Al2Bi2BaO7 in R32 by DFT (r2SCAN) → position of the strongest Raman peak 639 cm^-1, percentage of the total Raman spectral area in the strongest line 29, Raman efficiency dS/dΩ of the most intense line 170 ×10⁻⁹ per cm per sr, Raman efficiency summed over all modes 580 ×10⁻⁹ per cm per sr, average electronic permittivity ε_el 3.37
ZnMgO2 in Pmc21 by DFT (r2SCAN) → position of the strongest Raman peak 99 cm^-1, percentage of the total Raman spectral area in the strongest line 18, Raman efficiency dS/dΩ of the most intense line 9.6 ×10⁻⁹ per cm per sr, Raman efficiency summed over all modes 52 ×10⁻⁹ per cm per sr, average electronic permittivity ε_el 3.39
CdMgTe2 in Pmn21 by r²SCAN+rVV10 and r²SCAN → position of the strongest Raman peak 51 cm^-1, percentage of the total Raman spectral area in the strongest line 36, Raman efficiency dS/dΩ of the most intense line 150 ×10⁻⁹ per cm per sr, Raman efficiency summed over all modes 420 ×10⁻⁹ per cm per sr, average electronic permittivity ε_el 5.99
α-cristobalite germanium dioxide by DFT (r2SCAN) → position of the strongest Raman peak 435 cm^-1, percentage of the total Raman spectral area in the strongest line 70, Raman efficiency dS/dΩ of the most intense line 260 ×10⁻⁹ per cm per sr, Raman efficiency summed over all modes 370 ×10⁻⁹ per cm per sr, average electronic permittivity ε_el 2.78 [observed: GeO2 (P42/mnm): electronic permittivity 4.4 (along c)]
SnZrSi2O7 in C2 by DFT (r2SCAN) → position of the strongest Raman peak 180 cm^-1, percentage of the total Raman spectral area in the strongest line 21, Raman efficiency dS/dΩ of the most intense line 120 ×10⁻⁹ per cm per sr, Raman efficiency summed over all modes 580 ×10⁻⁹ per cm per sr, average electronic permittivity ε_el 3.91
ZnCd2Se3 in Imm2 by r²SCAN+rVV10 and r²SCAN → position of the strongest Raman peak 54 cm^-1, percentage of the total Raman spectral area in the strongest line 37, Raman efficiency dS/dΩ of the most intense line 190 ×10⁻⁹ per cm per sr, Raman efficiency summed over all modes 500 ×10⁻⁹ per cm per sr, average electronic permittivity ε_el 6.52
sulvanite VCu3S4 by DFT (r2SCAN) → position of the strongest Raman peak 396 cm^-1, percentage of the total Raman spectral area in the strongest line 53, Raman efficiency dS/dΩ of the most intense line 3200 ×10⁻⁹ per cm per sr, Raman efficiency summed over all modes 6000 ×10⁻⁹ per cm per sr, average electronic permittivity ε_el 6.84
SnBe2SiAs4 in I-4 by DFT (r2SCAN) → position of the strongest Raman peak 199 cm^-1, percentage of the total Raman spectral area in the strongest line 39, Raman efficiency dS/dΩ of the most intense line 9600 ×10⁻⁹ per cm per sr, Raman efficiency summed over all modes 24000 ×10⁻⁹ per cm per sr, average electronic permittivity ε_el 10.59
K2(HCO3)F·H2O in P21/m by DFT (r2SCAN) → position of the strongest Raman peak 3298 cm^-1, percentage of the total Raman spectral area in the strongest line 18, Raman efficiency dS/dΩ of the most intense line 27 ×10⁻⁹ per cm per sr, Raman efficiency summed over all modes 150 ×10⁻⁹ per cm per sr, average electronic permittivity ε_el 2.07
ZrNb(PO4)3 in R3c by DFT (r2SCAN) → position of the strongest Raman peak 1104 cm^-1, percentage of the total Raman spectral area in the strongest line 9, Raman efficiency dS/dΩ of the most intense line 55 ×10⁻⁹ per cm per sr, Raman efficiency summed over all modes 580 ×10⁻⁹ per cm per sr, average electronic permittivity ε_el 3.13
Zn2CdMgTe4 in I-42m by r²SCAN+rVV10 and r²SCAN → position of the strongest Raman peak 61 cm^-1, percentage of the total Raman spectral area in the strongest line 49, Raman efficiency dS/dΩ of the most intense line 200 ×10⁻⁹ per cm per sr, Raman efficiency summed over all modes 420 ×10⁻⁹ per cm per sr, average electronic permittivity ε_el 6.91
Ga2MgTe4 in I-42m by r²SCAN+rVV10 and r²SCAN → position of the strongest Raman peak 106 cm^-1, percentage of the total Raman spectral area in the strongest line 43, Raman efficiency dS/dΩ of the most intense line 6900 ×10⁻⁹ per cm per sr, Raman efficiency summed over all modes 16000 ×10⁻⁹ per cm per sr, average electronic permittivity ε_el 8.03
3R-zirconium dichloride by r²SCAN+rVV10 and r²SCAN → position of the strongest Raman peak 258 cm^-1, percentage of the total Raman spectral area in the strongest line 61, Raman efficiency dS/dΩ of the most intense line 3300 ×10⁻⁹ per cm per sr, Raman efficiency summed over all modes 5400 ×10⁻⁹ per cm per sr, average electronic permittivity ε_el 8.85
LiNbO3-type magnesium titanate in R3c by DFT (r2SCAN) → position of the strongest Raman peak 600 cm^-1, percentage of the total Raman spectral area in the strongest line 26, Raman efficiency dS/dΩ of the most intense line 790 ×10⁻⁹ per cm per sr, Raman efficiency summed over all modes 3100 ×10⁻⁹ per cm per sr, average electronic permittivity ε_el 4.69
BZBP in Pmn21 by DFT (r2SCAN) → position of the strongest Raman peak 926 cm^-1, percentage of the total Raman spectral area in the strongest line 16, Raman efficiency dS/dΩ of the most intense line 17 ×10⁻⁹ per cm per sr, Raman efficiency summed over all modes 110 ×10⁻⁹ per cm per sr, average electronic permittivity ε_el 2.88
SrCa3Hf4O12 in Pm by DFT (r2SCAN) → position of the strongest Raman peak 438 cm^-1, percentage of the total Raman spectral area in the strongest line 15, Raman efficiency dS/dΩ of the most intense line 24 ×10⁻⁹ per cm per sr, Raman efficiency summed over all modes 160 ×10⁻⁹ per cm per sr, average electronic permittivity ε_el 4.09